Simulation summary

Ba2MnO3 in C2/c by r²SCAN+U => Λ50 (r2SCAN+U phonon BTE, 300 K) 29.7 nm, 4-phonon to total scattering rate ratio τ_4ph⁻¹/τ_tot⁻¹ for heat-carrying modes (phonon BTE, r2SCAN+U, 300 K) 7.2 %
Na6WP4 in P63mc by HSE06 hybrid DFT => computed band gap 1.88 eV
hexagonal Pd2Ge by DFT (PBEsol) => elastic shear modulus 44 GPa, Young modulus 121 GPa
Ba4Ge2Te5Se3 in P1 by an optimally tuned hybrid (PBE-based) => tuned SR EXX fraction 32.7 %, Wannier spread Ω of the orbital used for tuning 3.23 Å²
AgZnGaTe3 in I-42d, temperature: 300 by r²SCAN+rVV10 => lattice thermal conductivity along the c axis at 300 K (BTE, r2SCAN) 1.98 W/m-K
PtSnSe in P213 by r²SCAN's bands fitted to HSE06's (with spin-orbit coupling) => SOC-included HSE06 gap of the input bands 0.77 eV
Ga3S4 in P-43m by r²SCAN+rVV10, from the optical spectrum => intraband plasma energy ħω_p 3.52 eV
CdSnGeAsP in P1, (110) surface by r2SCAN meta-GGA => γ_surf 0.61 J/m2
LiGaS2 in Pna21 by HSE06 hybrid DFT => computed band gap 4.24 eV; vs experiment: band gap 4.15 eV (orthorhombic Pna21, single crystal, optical absorption)
VCo4Be3 in P4/mmm by r2SCAN meta-GGA => net magnetization 0.00 Bohr magnetons per atom
MgB9N in R-3m by r2SCAN meta-GGA => elastic shear modulus 179 GPa, Young modulus 421 GPa
SrAlSiN3 in Cc, temperature: 600, bands: hse06, carriers: holes, doping: 19 by strained cells' levels (r²SCAN, without spin-orbit coupling) => valence-band deformation potential 2.5 eV
Ti3Ta2C4(1 0 1) surface in C2/m by r2SCAN meta-GGA => γ_surf 2.17 J/m2
Co2FeSi(3 3 1) surface in Fm-3m by r2SCAN meta-GGA => γ_surf 2.60 J/m2
Sc5Ga2Sb2 in Cmce by r2SCAN meta-GGA => D_calc 5.05 g/cc, energy relative to competing phases -30 meV/atom, crystal binding energy relative to isolated atoms 4.34 eV/atom, total DOS at the Fermi energy 0.40 per eV per atom
GdAgTe2 in P-421m by r2SCAN meta-GGA => D_calc 7.08 g/cc, energy relative to competing phases 0 meV/atom, crystal binding energy relative to isolated atoms 3.93 eV/atom; vs experiment: GdAgTe2 (tetragonal, GdAgTe2 type): density 7.02 g/cm³ (X-ray)
BiMg2InN4 in Pmn21 by r2SCAN meta-GGA => D_calc 6.08 g/cc, energy relative to competing phases 212 meV/atom, crystal binding energy relative to isolated atoms 3.61 eV/atom
CaCd2P2 in P-3m1 by r2SCAN meta-GGA => net magnetization 0.00 Bohr magnetons per atom
Ti2GeN in P63/mmc, gap: HSE06, wavelength: 248, period: 100, width: 30, height: 150 by Meep, on PBEsol => wire-grid polarizer extinction ratio at 248 nm 35.3 dB, wire-grid polarizer transmittance at 248 nm 44 %
K2HgSnTe4 in I-42m by HSE06 hybrid DFT => computed direct band gap 1.58 eV, D_calc 5.31 g/cc, energy relative to competing phases -8 meV/atom
Mg3TeO6 (magnesium orthotellurate) in R-3 by r²SCANh => volume 10.9 Å³ per atom
CaZnOSe in P63mc by r2SCAN meta-GGA => net magnetization 0.00 Bohr magnetons per atom
MnCo5Ga2 in P4/mmm by r²SCAN, with independent particles => thin-film extinction coefficient (k) at λ = 193 nm 1.70, real part of the film's complex refractive index at 193 nm 1.75
Nb3Rh7 in C2/m by r2SCAN meta-GGA => 300 K resistivity of 8-nm-wide square nanowires from r2SCAN, corrected for spin-orbit interaction where applicable 36.6 μΩ-cm, Drude relaxation time at 300 K (r2SCAN, with any spin-orbit correction) 10.4 fs, ρph(77 K) from Ziman's formula (r2SCAN, with any SOC correction) 4.14 μΩ-cm, plasma energy ħω_p calculated with r2SCAN, including any SOC shift 4.04 eV, temperature coefficient of the phonon-limited resistivity at 300 K (r2SCAN, with any spin-orbit correction) 0.364 % per K, ratio of the resistivity along the least conductive direction to that along the most conductive 1.91